Simulation summary

Q: What does HSE give for Pd2Co3Pt2Ni (space group I-4m2)?
A: The net magnetic moment is 1.2 μB per atom.

Q: What does vdW-DF3-opt1 give for Cu3AgO4 (space group Pmmm) (remark: doubtful: the average over energy may be far from the value at the Fermi level itself, and can even change the other way)?
A: The density of states within about 0.4 eV of the Fermi level is 0.530 states/eV per atom.

Q: What does WC give for MnPtNi2N (space group P4/mmm) (spins parallel)?
A: The volume is 11 Å³ per atom.

Task: estimate the GGA-PBEsol result for V2CoAuNi8 (space group P-4m2).
Answer: formation energy 0.0 eV per atom

Task: estimate the HSE result for Ti2Ag3 (space group Cmcm).
Answer: formation energy 0.0 eV per atom

Q: What does TPSS give for cubic CaSiO3 perovskite (space group Pm-3m) (-2.25% biaxial strain in the (001) plane) (remark: doubtful)?
A: The hole mass (harmonic mean over directions) is 0.892 m_e.

Task: estimate the MACE-MPA-0 (machine-learned potential) result for SrCaY2O8 (space group Cm).
Answer: lowest optical phonon at the zone centre (negative if imaginary) 94.63 cm⁻¹

Task: estimate the GGA-PBEsol result for CrCo7 (space group P4/mmm) (+3% biaxial strain in the (001) plane) (remark: doubtful).
Answer: calculated band gap 0.0 eV

Q: What does evGW0@r2SCAN give for C2H5N3O3 (space group Cc)?
A: The calculated smallest direct gap is 6.846 eV.

Q: What does GFN1-xTB (tight binding) give for NiRu7 (space group P-6m2) (-0.5% biaxial strain in the (10-10) plane)?
A: The energy relative to the unstrained cell is 0.547 meV/atom and the mean in-plane stress, positive in tension is -1.856 GPa.

Experimentally, unstrained CsVCl3 (P63/mmc) has a volume of 27.28 Å³/atom (diffraction).
Task: estimate the r²SCAN result for CsVCl3 (space group P63/mmc) (+1% biaxial strain in the (0001) plane) (remark: doubtful: the run may have ended in a false, metastable or unconverged electronic or spin state).
Answer: volume 27 Å³ per atom

Task: estimate the MACE-MPA-0 (machine-learned potential) result for Sn7S5SeTe (space group R3m).
Answer: volume 27 Å³ per atom

Task: estimate the SevenNet-l3i5 (machine-learned potential) result for Pd3Sn (space group Fm-3m) (remark: doubtful: the cell is unstable against strain in DFT).
Answer: elastic constant C11 128.3 GPa, elastic constant C12 157.4 GPa and elastic constant C44 55.44 GPa

Task: estimate the DFT-LDA result for Mg2SnSiAs4 (space group I-4) (+2% biaxial strain in the (100) plane, other dimensions held).
Answer: hole mass (harmonic mean over directions) 0.188 m_e, energy relative to the unstrained cell 7.308 meV/atom and mean in-plane stress, positive in tension 2.398 GPa

Q: What does r2SCAN+rVV10 give for GaIn3N2Sb2 (space group Pm)?
A: The formation energy is -0.1 eV per atom.

Task: estimate the r2SCAN+D3(BJ) result for NbPt3S3Se5 (space group P3m1).
Answer: elastic constant C33 29.78 GPa, elastic constant C44 18.37 GPa and Poisson's ratio (Hill average) 0.235

Task: estimate the MACE-MPA-0 (machine-learned potential) result for Hf8Si (space group I4/mmm).
Answer: bulk modulus 122 GPa

Task: estimate the HSE result for Li12As2BiP (space group Imm2) (-1.2% uniaxial strain along [010]).
Answer: calculated smallest direct gap 1.856 eV

Q: What does EV93 give for CuAlSnSe4 (space group Imma)?
A: The onset of strong absorption (10 per μm) is 1.876 eV, the reflectance at 589 nm is 29.80 %, the refractive index at 589 nm is 3.294, the extinction coefficient at 589 nm is 0.573, the refractive index at 193 nm is 1.872 and the extinction coefficient at 193 nm is 2.251.

Q: What does r2SCAN+D3(BJ) give for W2SnS6 (space group P3m1) (-3% biaxial strain in the (0001) plane)?
A: The energy relative to the unstrained cell is 32.76 meV/atom and the mean in-plane stress, positive in tension is -9.292 GPa.

Task: estimate the DFT-LDA result for ZrGe (space group Pnma).
Answer: density of states within about 0.2 eV of the Fermi level 0.254 states/eV per atom

Q: What does GGA-PBEsol give for CuNi2IO6 (space group R3)?
A: The density of states within about 0.2 eV of the Fermi level is 0.512 states/eV per atom and the spin polarisation near the Fermi level is -59.85 %.

Q: What does GGA-PBEsol give for orthorhombic NaBF4 (+2.4% uniaxial strain along [001], other dimensions held)?
A: The energy relative to the unstrained cell is 0.483 meV/atom and the uniaxial stress, positive in tension is 1.301 GPa.

Q: What does r2SCAN+D3(BJ)-ATM give for C8H26Al2N4 (space group P-1) (+1% biaxial strain in the (001) plane)?
A: The hole mass (harmonic mean over directions) is 3.126 m_e, the energy relative to the unstrained cell is 0.100 meV/atom and the mean in-plane stress, positive in tension is 0.190 GPa.